Formula, Space group, Case, Method, Remark, Result, experiment
rhombohedral AsB2Sb, R3m, at a pressure of 8 GPa, GW (G₀W₀@PBE), -, theoretical smallest valence-to-conduction band gap at the same k-point 2.468 eV, -
tetragonal CaNi2Si2, I4/mmm, -, DFT-PBEsol, -, unit-cell edge length a 3.949 Å; cell length c 9.572 Å; ρ_calc 4.752 g cm⁻³; average nearest-neighbour interatomic distance 2.438 Å, "a = 3.987, c = 9.672 Å (diffraction)"
chalcopyrite cadmium germanium phosphide, -, -, DFT-PBEsol, without LO-TO splitting, top zone-centre optical mode 377 cm-1, -
tetragonal Ge2TiW, P4mm, -, DFT-PBEsol, -, room-temperature resistivity 17.8 μΩ-cm, -
tetragonal Nb2Ru3Ti, P4/mmm, -, r2SCAN+SOC, -, volume per atom 15.3 A^3/atom, -
InAlN2, R3m, +1.5% biaxial strain in the (0001) plane, DFT-PBEsol, -, elastic stiffness coefficient c13 80.14 GPa; elastic stiffness coefficient c33 320.3 GPa; elastic stiffness coefficient c44 63.52 GPa; energy relative to the unstrained structure 5.809 meV per atom; mean in-plane stress (negative in compression) 4.769 GPa; VRH Poisson's ratio 0.285, -
zinc-blende GaAs, F-43m, "-4.5% biaxial strain in the (111) plane, other dimensions held", r2SCAN+rVV10, -, electron effective mass m* 0.33 m₀, "unstrained GaAs (zinc blende, F-43m): electron mass = 0.067 m_e (0 K)"
zinc-blende boron phosphide, F-43m, -1% uniaxial strain parallel to [111], DFT-PBEsol, -, "energy relative to the unstrained structure 1.677 meV per atom; uniaxial stress (+ tensile, − compressive) -4.199 GPa", -
layered LCO, R-3m, -3% (10-10) biaxial strain, DFT-PBEsol, -, electron effective mass m* 1.52 m₀, -
indium phosphide, -, -, PET-MAD-S 1.6+D3(BJ) (machine-learned potential), -, "lattice thermal conductivity at 300 K, averaged over x, y and z 70.53 W/m-K; orientation-averaged phonon thermal conductivity at 300 K for isotopically pure material 71.26 W/m-K", "thermal conductivity = 68 W/(m K) (300 K, handbook value)"
akimotoite (MgSiO3), R-3, -, PET-OMAD-S (machine-learned potential), -, G_H 124.7 GPa; Hill-averaged Young's modulus 308.9 GPa; elastic stiffness coefficient c11 427.2 GPa; elastic stiffness coefficient c12 142.1 GPa; elastic stiffness coefficient c13 76.77 GPa; elastic stiffness coefficient c33 346.5 GPa, "shear modulus = 132 GPa (akimotoite), C11 = 472 GPa (ilmenite, single crystal), C12 = 168 GPa (ilmenite structure, 298 K), C13 = 70 GPa (ilmenite structure, 298 K), C33 = 382 GPa (ilmenite, single crystal); MgSiO3 (phase not stated): Young's modulus = 90 GPa (ceramic)"
LiGa, Fd-3m, -, DFT-PBEsol, -, incompressibility 48 GPa, -